Computed values

compound, space group, functional, result, lab value
Li₃RhH₄, #139, r2SCAN meta-GGA, mass density 3.49 g cm⁻³; energy above the convex hull of competing phases -20 meV/atom; cohesion energy 2.92 eV per atom; DOS at the Fermi level 0.10 per eV per atom, -
Ba₃CdIn₂, #164, r2SCAN meta-GGA, mean atomic volume 39 A^3/atom, -
Na₃Sb(AsF₆)₂F₆, #148, a symmetry test for piezoelectricity, "magnitude of d_33 along [001] 0.0 pC/N; maximum thickness-mode coupling k_t² for longitudinal bulk acoustic waves 0.0 %; maximum longitudinal piezoelectric strain coefficient 0.0 pC/N; maximum longitudinal piezoelectric stress coefficient 0.00 C m⁻²; largest thin-film transverse piezoelectric coefficient e31,f 0.00 C m⁻²; piezoelectric voltage coefficient g_33 along the direction of its maximum 0 mV m/N", -
Pt₃CdGa₂, #160, r2SCAN meta-GGA, E_form -0.4 eV per atom, -
Pb2SnF6, Pmc21, r²SCAN+rVV10, calculated band-gap energy 3.9 eV, -
Ca₂SbI, #166, a fit to the RPA's screening (on r²SCAN's bands), inverse screening length μ 1.15 Å⁻¹, -
La2SiIF, C2/m, "a learned potential, which relaxed it where DFT didn't", MLIP-relaxed volume 26.86 A^3/atom; energy of formation from structural optimisation using only a machine-learning force field -1.927 eV per atom; ML-potential energy above competing phases at the potential's own optimised structure 147 meV/atom, -
calcium hexafluorozirconate, #67, r2SCAN meta-GGA, high-frequency dielectric constant 2.42; frequency of the lowest-lying optic mode at the zone centre -36 cm^-1; highest phonon frequency at Γ with the non-analytical term correction 645 cm^-1, -
Pd₃Ga, #221, DFT-LDA, mass density 11.56 g cm⁻³; DOS at the Fermi level 0.90 per eV per atom, -
Ag₂HgSnSe₄, #121, r²SCAN+rVV10, mean atomic volume 28 A^3/atom, Ag2HgSnSe4 (Pmn21): volume 27.13 Å³/atom (diffraction)
CsSiPTe, #5, DD-r²SCANH with spin-orbit coupling, calculated band-gap energy 2.1 eV, -
KZrSnF₇, #63, r²SCAN+rVV10, wavenumber of the softest optical phonon -83 cm^-1; highest phonon frequency at Γ with the non-analytical term correction 598 cm^-1, -